PBEsol predicts that AlBN2 [Pmc21] (+3% uniaxial strain along [100]) has a cell parameter a of 2.901 Å, a b-axis lattice constant of 4.990 Å, a length of lattice vector c of 4.533 Å, a D_calc of 3.330 g/cm^3, an average nearest-neighbor distance of 1.666 Å and a minimum first-shell distance around Al of 1.854 Å.
PBEsol gives Hf₂N [No. 136] (+2% biaxial strain in the (001) plane) a cell parameter a of 5.393 Å, a length of lattice vector c of 3.190 Å, a D_calc of 13.28 g/cm^3, an average nearest-neighbor distance of 2.225 Å, a minimum first-shell distance around Hf of 2.225 Å and a largest Hf–ligand distance in the first coordination shell of 2.262 Å.
PBE predicts that AuAlSbCl [R3m] (at 1.5 GPa) has a cell parameter a of 4.048 Å, a length of lattice vector c of 20.46 Å, a D_calc of 6.541 g/cm^3, an average nearest-neighbor distance of 2.735 Å and an average nearest-neighbor distance at the 9-coordinate Al site of 3.122 Å.
PBEsol gives a two-dimensional structure of ordered Hf₀.₅Zr₀.₅S₂ a cell parameter a of 3.614 Å, a b-axis lattice constant of 6.260 Å, an average nearest-neighbor distance of 2.532 Å and a thickness d from the bottommost to the topmost atom of 2.896 Å.
PBE gives Li6O2ClBr [P4/mmm] (+1.2% uniaxial strain along [001]) a cell parameter a of 3.923 Å, a length of lattice vector c of 7.970 Å, a D_calc of 2.558 g/cm^3, an average nearest-neighbor distance of 2.127 Å, a minimum first-shell distance around Li of 1.951 Å and a largest Li–ligand distance in the first coordination shell of 2.034 Å.
r2SCAN gives Mo₂W₅C₇ [No. 8] a cell parameter a of 7.581 Å, a b-axis lattice constant of 2.914 Å, a length of lattice vector c of 13.18 Å, a D_calc of 13.64 g/cm^3, an average nearest-neighbor distance of 2.194 Å and a β angle of the conventional unit cell of 91.58 °.
Experiment gives Al2Pt (Fm-3m) a = 5.912 Å (anti-CaF2 type, powder XRD with LaB6 standard) and a density of 7.963 g/cm³ (X-ray). PBEsol gives fluorite-type Al₂Pt [No. 225] a cell parameter a of 5.896 Å, a D_calc of 8.071 g/cm^3, an average nearest-neighbor distance of 2.553 Å, a minimum first-shell distance around Pt of 2.553 Å and a largest Pt–ligand distance in the first coordination shell of 2.553 Å.
r2SCAN gives Lu₂La₂N₃F₃ [No. 6] (-2% biaxial strain in the (001) plane) a cell parameter a of 5.933 Å, a b-axis lattice constant of 3.633 Å, a length of lattice vector c of 7.176 Å, a D_calc of 7.810 g/cm^3, an average nearest-neighbor distance of 2.280 Å and a minimum first-shell distance around La of 2.276 Å.
PBE predicts that Sn₂NiCuAg₄ [No. 25] has a cell parameter a of 4.653 Å, a b-axis lattice constant of 5.708 Å, a length of lattice vector c of 5.278 Å, a D_calc of 9.372 g/cm^3 and an average nearest-neighbor distance of 2.817 Å.
As measured, NbLa3O7 (Cmcm) has a = 11.176, b = 7.639, c = 7.761 Å (polycrystal, X-ray diffraction, on the paper's own axes). r2SCAN gives NbLa₃O₇ [No. 63] (-2.4% uniaxial strain along [100]) a cell parameter a of 10.91 Å, a b-axis lattice constant of 7.633 Å, a length of lattice vector c of 7.847 Å, a D_calc of 6.315 g/cm^3, an average nearest-neighbor distance of 2.155 Å and a minimum first-shell distance around O of 1.985 Å.
Experimentally, Cu2ZnSnS4 (I-4) has a = 5.435, c = 10.844 Å (kesterite, neutron powder diffraction) and a density of 4.61 g/cm³ (tetragonal). PBEsol predicts that Cu2ZnSnS4 [I-4] has a cell parameter a of 5.377 Å, a length of lattice vector c of 10.76 Å, a D_calc of 4.690 g/cm^3 and an average nearest-neighbor distance of 2.303 Å.
Measurements on AlPO4 (phase not stated) find a density of 2.57 g/cm³ (single crystal). PBEsol predicts that AlPO₄ [No. 82] has a cell parameter a of 5.051 Å, a length of lattice vector c of 7.417 Å, a D_calc of 2.141 g/cm^3, an average nearest-neighbor distance of 1.568 Å, a minimum first-shell distance around O of 1.533 Å and a largest O–ligand distance in the first coordination shell of 1.533 Å.
PBEsol gives CuCoGe₂ [No. 31] (-0.5% biaxial strain in the (100) plane) a cell parameter a of 3.500 Å, a b-axis lattice constant of 5.310 Å, a length of lattice vector c of 5.779 Å, a D_calc of 8.280 g/cm^3, an average nearest-neighbor distance of 2.343 Å and a minimum first-shell distance around Ge of 2.323 Å.
PBE gives Ta3Hf2MnSb2 [Pm] a cell parameter a of 5.218 Å, a b-axis lattice constant of 5.365 Å, a length of lattice vector c of 5.385 Å, a D_calc of 13.20 g/cm^3, an average nearest-neighbor distance of 2.709 Å and a β angle of the conventional unit cell of 90.16 °.
Experimentally, Ag3PO4 (P-43n) has a = 6.01 Å (H2_1, diffraction) and a density of 6.37 g/cm³ (cubic, 298 K). PBE gives Ag3PO4 [P-43n] a cell parameter a of 6.099 Å, a D_calc of 6.127 g/cm^3 and an average nearest-neighbor distance of 1.883 Å.
In experiments on unstrained Bi2Te3 (tetradymite, R-3m), a = 4.383, c = 30.487 Å (298 K) and the density is 7.82 g/cm³ (single crystal, 293 K). PBE+D3(BJ) predicts that Bi₂Te₃ [No. 166] (+1.2% biaxial strain in the (0001) plane) has a cell parameter a of 4.440 Å, a length of lattice vector c of 29.88 Å, a D_calc of 7.820 g/cm^3, an average nearest-neighbor distance of 3.114 Å, a minimum first-shell distance around Te of 3.079 Å and a largest Te–ligand distance in the first coordination shell of 3.252 Å.